Simulation summary

According to PBE, In2AlN3 in I-4m2 has a ρ of 5.883 g/cm3, a mean nearest-neighbor separation of 2.056 angstrom, a length of lattice vector a of 3.402 angstrom, a lattice parameter c of 14.57 angstrom and an average nearest-neighbor distance at the 4-coordinate N site of 2.095 angstrom. At the PBE level, Ca2Ag3Ga3 in #6 shows a volume per atom of 21.5 Å³/atom. According to PBEsol, Ga2AlP3 in #156 has a theoretical band gap Eg of 1.49 eV. At the HSE06@PBE level, MoSTe in #160 shows a theoretical minimum direct band gap of 1.922 eV. At the r²SCAN+rVV10 level, stishovite (SiO2) in P42/mnm shows a theoretical minimum direct band gap of 6.606 eV. When it is measured, the optical gap is 8.75 eV (single crystal, 290 K, optical absorption threshold). At the PBEsol level, Ge3N4 in P31c (+2.4% uniaxial strain along [0001]) shows a length of lattice vector a of 8.178 angstrom, a lattice parameter c of 6.092 angstrom, a ρ of 5.156 g/cm3, a mean nearest-neighbor separation of 1.840 angstrom, a smallest first-neighbour distance of germanium of 1.833 angstrom and a longest Ge bond length in the first coordination shell of 1.864 angstrom. In the lab, unstrained Ge3N4 (P31c) shows a = 8.202, c = 5.941 Å (powder). In the lab, unstrained Ge3N4 (α, P31c) shows a density of 5.25 g/cm³. According to PBEsol, MoZrTi2Si4 in #47 has a density of states N(E) averaged over approximately EF ± 0.2 eV of 0.512 states/eV per atom. According to PBEsol, KScTi2O6 in Pmm2 has a volume per atom of 12.3 Å³/atom.